MgO (magnesium oxide) (No. 123) by r²SCAN+rVV10 -> calculated band-gap energy 2.22 eV; vs expt.: MgO (Fm-3m): band gap 7.83 eV
K6S2HCl (C2) by PET-OMat-S (machine-learned potential) (remark: without LO-TO splitting) -> ω_max(Γ) 664 cm⁻¹
Al5BSb6 (No. 156) by r2SCAN -> heat of formation -0.04 eV per atom
SiGe (No. 187), +0.8% uniaxial deformation along [11-20] by PET-OMat-S (machine-learned potential) (remark: without LO-TO splitting) -> ω_max(Γ) 472 cm⁻¹; vs expt.: Si0.5Ge0.5 (diamond-type random alloy, Fd-3m): highest zone-centre phonon 490 cm⁻¹ (film, 300 K, Raman scattering)
Sb2SSe2 (No. 156), at p = 3 GPa by HSE06 -> calculated band-gap energy 0.41 eV; vs expt.: Sb2SSe2 (alloy, Pnma): band gap 1.25 eV (nanostructure, optical absorption)
TiWGe (P-62m), at 6 GPa by PBEsol -> mean atomic volume 15.0 A^3/atom
TaMnB4 (No. 160), biaxial ε∥ = +2%, (0001) plane by r2SCAN -> density of electronic states g(E) within roughly 0.2 eV on either side of the Fermi level 0.243 states/eV per atom, spin polarisation near the Fermi level 44.93 %, largest single-site spin moment (m_max) 2.292 μB
CoCu (P-6m2) by PBEsol -> magnetic moment per atom 0.84 μ_B/atom
GeSiO4 (No. 20), +1% uniaxial deformation along [001] by HSE06@PBE -> calculated band-gap energy 6.10 eV
rock-salt lanthanum antimonide, biaxial ε∥ = +2%, (001) plane by WC+SOC (remark: doubtful) -> density of electronic states g(E) within roughly 0.2 eV on either side of the Fermi level 0.146 states/eV per atom
PtPd2 (No. 63) by r²SCAN+SOC (remark: doubtful: it includes the strain energy of another functional's geometry) -> ΔE relative to the I4/mmm configuration -7.940 meV atom⁻¹
BaMn2As2 (barium manganese arsenide) (No. 139), biaxial ε∥ = +0.5%, (001) plane by PBEsol -> largest single-site spin moment (m_max) 3.226 μB, strain energy per atom 0.262 meV atom⁻¹, average in-plane stress (tensile positive) 0.477 GPa; vs expt.: unstrained BaMn2As2 (ThCr2Si2 type, I4/mmm): ordered moment 3.9 μB (for Mn)
CdSnO2 (No. 99) by MACE-MPA-0 (machine-learned potential) (remark: doubtful: it includes the strain energy of another functional's geometry) -> heat of formation -1.11 eV per atom
Ga4Se3S, two-dimensional (2D) nanosheet, in-plane εxx = εyy = +1% by PBEsol -> IP 5.91 eV
K2LaScTe4 (C2/m) by PBE -> harmonic average of the effective mass of holes over crystal directions 0.352 m0, G_Hill 16.54 GPa, Young's modulus (Voigt–Reuss–Hill average) 41.14 GPa, polycrystalline Poisson's ratio ν (Hill average) 0.243, polycrystalline P-wave velocity 3.334 km s⁻¹
Mn2BiCl (P-6m2) by PBEsol (remark: doubtful: the gap is so narrow that the bands may be crossed or inverted) -> calculated band-gap energy 0.14 eV